As measured, undoped BiB2O4F (P32) has a band gap of 4.43 eV (powder, 295 K, UV-Vis diffuse reflectance). AM05 gives Zn at the B position (next to 1 F and 3 O) in BiB2O4F in P32 (substituted fraction x = 1/6) a calculated largest energy gap near the Fermi level of 3.228 eV and a calculated E$_{LUMO}$ − E$_{HOMO}$ of 0.388 eV. GW (G0W0@r2SCAN) predicts that an As$_\text{P}$ center in Cu$_{3}$PS$_{4}$ in I$\bar{4}$2m, no. 121 (substituted fraction x = 1/4) has a calculated largest energy gap near the Fermi level of 1.117 eV and a calculated E$_{LUMO}$ − E$_{HOMO}$ of 1.117 eV. r2SCAN50 predicts that a Cr$_\text{Ge}$ center in Ge in P$\bar{3}$m1, no. 164 (substituted fraction x = 1/36) (remark: doubtful) has a calculated largest energy gap near the Fermi level of 2.107 eV, a calculated E$_{LUMO}$ − E$_{HOMO}$ of 2.107 eV and a total spin moment m$_{s}$ of the cell of 2 Bohr magnetons. PBE0 gives a P$_\text{i}$[0] center in ordered In$_{0.875}$Ga$_{0.125}$P$_{0.5}$As$_{0.5}$ in Pmm2, no. 25 (32-atom host supercell) a calculated largest energy gap near the Fermi level of 1.458 eV, a calculated E$_{LUMO}$ − E$_{HOMO}$ of 1.458 eV, a total spin moment m$_{s}$ of the cell of 1 Bohr magnetons and a maximum spin magnetic moment on a single atom of 0.162 Bohr magnetons. TM predicts that a Te$_\text{Cl}$ center in WLuO$_{4}$Cl in P$\bar{1}$, no. 2 (substituted fraction x = 1/4) has a calculated largest energy gap near the Fermi level of 1.139 eV and a calculated E$_{LUMO}$ − E$_{HOMO}$ of 0.752 eV. HSE06 predicts that ordered PbS$_{0.2}$Se$_{0.8}$ in I4/m, no. 87 has a calculated largest energy gap near the Fermi level of 0.695 eV and a calculated E$_{LUMO}$ − E$_{HOMO}$ of 0.695 eV. r2SCAN gives a Vac$_\text{Mg}$[0] center in V$_{2}$MgO$_{6}$ in C2/m, no. 12 (54-atom host supercell) a calculated largest energy gap near the Fermi level of 2.550 eV and a calculated E$_{LUMO}$ − E$_{HOMO}$ of 0.000 eV. HSE06 predicts that Sc$_{2}$K$_{2}$As$_{2}$O in I4/mmm, no. 139 has a calculated largest energy gap near the Fermi level of 0.598 eV and a calculated E$_{LUMO}$ − E$_{HOMO}$ of 0.598 eV. Experimentally, undoped GaLaO3 (orthorhombic perovskite, Pnma) has a band gap of 4.4 eV. HSE06 gives an Y$_\text{La}$ center in rhombohedral perovskite GaLaO$_{3}$ (substituted fraction x = 1/6) a calculated largest energy gap near the Fermi level of 5.568 eV and a calculated E$_{LUMO}$ − E$_{HOMO}$ of 5.568 eV. r2SCAN+rVV10 predicts that a Ta$_\text{Hf}$ center in HfBa$_{4}$O$_{6}$ in R$\bar{3}$c, no. 167 (substituted fraction x = 1/4) has a calculated largest energy gap near the Fermi level of 3.395 eV and a calculated E$_{LUMO}$ − E$_{HOMO}$ of 0.000 eV. vdW-DF3-opt1 predicts that a neutral Sb vacancy (next to 2 Y) in Ba3YSb3 in C2/c (28-atom cell) has a calculated largest energy gap near the Fermi level of 0.237 eV and a calculated E$_{LUMO}$ − E$_{HOMO}$ of 0.000 eV. PBE0-1/3 predicts that a V$_\text{O}$[0] center (site 2 of 2) in Al$_{2}$BiLaO$_{6}$ in R3, no. 146 (40-atom host supercell) has a calculated largest energy gap near the Fermi level of 3.575 eV and a calculated E$_{LUMO}$ − E$_{HOMO}$ of 3.575 eV. HSE06 gives Ca6TiO8 in Fm-3m a calculated largest energy gap near the Fermi level of 5.177 eV and a calculated E$_{LUMO}$ − E$_{HOMO}$ of 5.177 eV. HSE06 predicts that a Li$_\text{Hg}$ center in HgNaCsS$_{2}$ in Cmme, no. 67 (substituted fraction x = 1/6) has a calculated largest energy gap near the Fermi level of 2.903 eV, a calculated E$_{LUMO}$ − E$_{HOMO}$ of 0.000 eV, a total spin moment m$_{s}$ of the cell of 1 Bohr magnetons and a maximum spin magnetic moment on a single atom of 0.249 Bohr magnetons. Experimentally, SnS (Pnma) has a band gap of 1.08 eV (orthorhombic). B1WC gives alpha-SnS a calculated largest energy gap near the Fermi level of 1.561 eV and a calculated E$_{LUMO}$ − E$_{HOMO}$ of 1.561 eV. HSE06 gives a V$_\text{I}$[0] center (site 1 of 4) in AlTlI$_{4}$ in P2$_{1}$/c, no. 14 (24-atom host supercell) a calculated largest energy gap near the Fermi level of 1.887 eV, a calculated E$_{LUMO}$ − E$_{HOMO}$ of 1.887 eV, a total spin moment m$_{s}$ of the cell of 1 Bohr magnetons and a maximum spin magnetic moment on a single atom of 0.309 Bohr magnetons. r2SCAN predicts that a V$_\text{Cd}$[0] center (site 1 of 2) in Zn$_{5}$Cd$_{2}$Te$_{7}$ in R3m, no. 160 (42-atom host supercell) has a calculated largest energy gap near the Fermi level of 1.175 eV and a calculated E$_{LUMO}$ − E$_{HOMO}$ of 0.000 eV. r2SCAN50 gives ordered NbAs$_{0.5}$P$_{0.5}$ in C2, no. 5 a calculated largest energy gap near the Fermi level of 0.704 eV and a calculated E$_{LUMO}$ − E$_{HOMO}$ of 0.704 eV. In the lab, undoped TiBaO3 (perovskite, P4mm) shows a band gap of 3.3 eV (approximate). HSE06 gives a Si$_\text{O}$ center (next to 1 Ti) in TiBaO$_{3}$ in Pm, no. 6 (substituted fraction x = 1/18) (remark: doubtful: the cell isn't fully relaxed) a calculated largest energy gap near the Fermi level of 1.653 eV and a calculated E$_{LUMO}$ − E$_{HOMO}$ of 1.359 eV. r2SCANh predicts that a neutral Nb vacancy in Sr2LaNbN4 in Pmn21 (32-atom cell) has a calculated largest energy gap near the Fermi level of 1.109 eV, a calculated E$_{LUMO}$ − E$_{HOMO}$ of 1.109 eV and a total spin moment m$_{s}$ of the cell of 5 Bohr magnetons. LDA predicts that Al$_{3}$In$_{3}$P$_{2}$As$_{4}$ in P3m1, no. 156 has a calculated largest energy gap near the Fermi level of 0.410 eV and a calculated E$_{LUMO}$ − E$_{HOMO}$ of 0.410 eV. Measurements on In2S3 (β, I41/amd) find a band gap of 2.0 eV (direct). HSE06 predicts that ε-In$_{2}$S$_{3}$ has a calculated largest energy gap near the Fermi level of 1.453 eV and a calculated E$_{LUMO}$ − E$_{HOMO}$ of 1.453 eV. r2SCAN gives a V$_\text{N}$[0] center (site 1 of 3) in CoLaN$_{3}$ in C2/m, no. 12 (30-atom host supercell) a calculated largest energy gap near the Fermi level of 0.459 eV and a calculated E$_{LUMO}$ − E$_{HOMO}$ of 0.459 eV. In experiments on undoped V2Mg3O8 (Cmce), the optical gap is 3.85 eV (fundamental absorption boundary, optical absorption). HSE06 predicts that a Sn$_\text{V}$ center in V$_{2}$Mg$_{3}$O$_{8}$ in R$\bar{3}$m, no. 166 (substituted fraction x = 1/4) has a calculated largest energy gap near the Fermi level of 3.649 eV, a calculated E$_{LUMO}$ − E$_{HOMO}$ of 0.000 eV, a total spin moment m$_{s}$ of the cell of 1 Bohr magnetons and a maximum spin magnetic moment on a single atom of 0.289 Bohr magnetons.